DFT results

crystal	space group	system	method	remark	result	measured
LaRh4In6(100) surface	I-42m, No. 121	10.3-Å-thick slab	DFT (r2SCAN)	-	surface energy σ 1.4 J/m^2	-
cubic LaAlO3	Pm-3m	-	hybrid DFT (HSE06)	-	calculated VBM–CBM gap 4.9 eV	LaAlO3 (R-3c): band gap = 5.6 eV (single crystal, optical measurement)
Al5NP4	I-4	neutral N-on-P antisite, 30-atom cell	hybrid DFT (HSE06)	-	mean outward displacement of first-shell atoms from the defect site -0.337 angstrom; maximum host-atom displacement 0.355 angstrom	-
Ca2NiN2	I4/mmm, No. 139	N-site As, substituted fraction x = 1/12	r²SCANh	-	calculated largest eigenvalue gap in the neighborhood of the Fermi level 1.454 eV; calculated E_LUMO − E_HOMO 1.454 eV; M_tot per cell 0.000 μ_B; maximum site-projected spin moment 1.251 μ_B	-
HfZrS2Se2	-	S-site Te (next to 2 Hf and 1 Zr) in a sheet, substituted fraction x = 1/12	DFT (r2SCAN)	doubtful	VBM depth below vacuum 6.1 eV	-
HfAu5	Cmmm	(010) surface, 6.0 Å film	HISS	-	average DOS within approximately ±0.2 eV of the Fermi level 0.641 states/eV per atom	-
Na2ScAgF6	R3	neutral F interstitial, 30-atom cell	DFT (PBEsol)	-	M_tot per cell 1 μ_B; maximum site-projected spin moment 0.286 μ_B	-
Ba2Ir3O9	I23	H substituting for O (site 2 of 2), 1 in 18	DFT (r2SCAN)	-	a 9.386 angstrom; average bond length at the dopant site (2 nearest neighbors) 1.780 angstrom; change in average atomic volume -2.104 %	-
orthorhombic perovskite BaPbO3	-	O-site N (5-fold site), substituted fraction x = 1/18	hybrid DFT (HSE06)	-	calculated largest eigenvalue gap in the neighborhood of the Fermi level 0.377 eV; calculated E_LUMO − E_HOMO 0.377 eV; M_tot per cell 1 μ_B; maximum site-projected spin moment 0.859 μ_B	-
MnZnFe4O8	F-43m, No. 216	-	hybrid DFT (HSE06)	-	maximum site-projected spin moment 4.294 μ_B	-
W2MoCrN4	P-6m2	-	DFT (r2SCAN)	-	mean atomic volume 10 Å^3/atom	-
Pd3Cu2In(010) surface	Cmmm, No. 65	12.3-Å-thick slab	DFT (r2SCAN)	-	calculated VBM–CBM gap 0.0 eV	-